When a neutral vacancy on the Zr sublattice (VZr) (site 3 of 3) in Zr₄CN₃ in P4/mmm (under +2.4% of biaxial strain in the (001) plane, 32-atom cell, from the pure elements) is calculated with PET-OMat-S (machine-learned potential), the formation energy E_f is 4.43 eV.

When TiMnIr2Br12 in C2 is calculated with vdW-DF-cx (remark: doubtful), the effective mass of electrons is 2.65 m_e.

When ZnS (zincblende, F-43m) is measured, the electron affinity is 3.9 eV. We ran HSE06 on 9R-ZnS(112̄0) (3.8 Å film) and found that its electron affinity χ is 2.69 eV.

Measurements on Al (Fm-3m) find a volume of 16.60 Å³/atom (diffraction). When Al in Fm-3m is calculated with PBE, the mean atomic volume is 16.5 Å3/atom.

We ran LDA on a neutral vacancy on the Si sublattice (VSi) (site 4 of 9) in ordered Ge₀.₁Si₀.₉ in R3m (30-atom cell) and found that its theoretical occupied-unoccupied gap is 0.000 eV.

When ordered MoS₁.₅Te₀.₅ in P3m1 is calculated with r2SCAN+rVV10, the theoretical largest energy gap near the Fermi level is 0.270 eV and the theoretical occupied-unoccupied gap is 0.270 eV.

We ran PBE on ordered Ta₂.₅Nb₀.₅CN₂ in Imm2 and found that its near-Fermi-level density of states (DOS, window half-width ≈ 0.4 eV) is 0.236 states/eV per atom and its energy of mixing ΔE_mix (reference states: Ta₃CN₂ and Nb₃CN₂, both in space group Amm2) is -5.131 meV atom⁻¹.

When the (100) surface of W2FeB2 in Immm (9.5 Å film) is calculated with MACE-MPA-0 (machine-learned potential), the γ_surf is 3.98 J/m².

When the (110) surface of AlSb (F-43m) is measured, the ionisation energy is 5.22 eV ((110) face). We ran SCAN on the (110) surface of AlSb in F-43m (13.1 Å film) and found that its valence band maximum below the vacuum level is 5.04 eV.

When ordered Mg₀.₅Zn₀.₅Se in P6₃mc is calculated with rSCAN (remark: doubtful: it includes the strain energy of another functional's geometry), the E_f is -1.14 eV/atom.

When a (100) film of Ti2Mo3 (about 13 Å thick ({211} on the underlying cubic axes), with Ta for the outermost Ti) is calculated with PBE (remark: doubtful), the near-Fermi-level density of states (DOS, window half-width ≈ 0.2 eV) is 0.850 states/eV per atom.

When BaInBO3F2 in P-62c is calculated with PBEsol, the unit-cell parameter a is 5.005 Å and the c-axis length is 9.677 Å.

We ran r2SCAN+SOC on a Zr-on-W substitution (ZrW) (site 3 of 4) in ordered W₀.₈Mo₀.₂N in Amm2 (25% Zr) and found that its near-Fermi-level density of states (DOS, window half-width ≈ 0.4 eV) is 0.407 states/eV per atom.

We ran HSEsol on a slab cut parallel to the (112̄0) plane of Bi (about 12 Å thick, with Sn for the outermost Bi) (remark: doubtful: this k-mesh is coarse for a metal) and found that its work function is 4.07 eV.

We ran r2SCAN on Ga₂AlP₂As(112̄0) in P3m1 (7.8 Å film) and found that its valence band maximum below the vacuum level is 5.63 eV.

We ran PBEsol on a C-on-N substitution (CN) in MoN in P6₃/mmc (1 in 16) and found that its ΔE_sub is 0.48 eV.

We ran PET-OMat-S (machine-learned potential) on an atomically thin sheet of GeSb₂Te₄ in R3m (1 layer) (remark: doubtful: it includes the strain energy of another functional's geometry) and found that its E_f is -0.09 eV/atom.

We ran r2SCAN on the (100) surface of BAl2P2As in Imm2 (7.3 Å film) and found that its average nearest-neighbor distance is 2.105 Å, its slab thickness between the outermost nuclei is 5.860 Å and its shortest interatomic distance is 1.919 Å.

When Ba₂Pt₃O₈ in R3̄m is calculated with LDA, the E_f is -1.60 eV/atom.

When an atomically thin sheet of 2H-WTe₂ in P6₃/mmc (2 layers) is calculated with PBE, the valence band maximum below the vacuum level is 4.62 eV.

When a P-on-C substitution (PC) (site 1 of 2) in Si₃CGe₂ in Cm (1 in 6) is calculated with optB88-vdW, the near-Fermi-level density of states (DOS, window half-width ≈ 0.4 eV) is 0.129 states/eV per atom.

We ran PBE on Fe₃PtPd₂(110) in P4/mmm (3.8 Å film) and found that its magnetization M is 1.76 Bohr magnetons per atom.

We ran PBE on a neutral O vacancy (4-fold site) in tetragonal SrTiO3 in I4/mcm (40-atom cell) and found that its avg. 1NN radial relaxation around the defect (+ outward, − inward) is 0.083 Å and its maximum change in position of a host atom is 0.164 Å.

We ran PBEsol on Au₃In₂Sb(010) in C2/m (7.9 Å film) and found that its work function is 4.22 eV.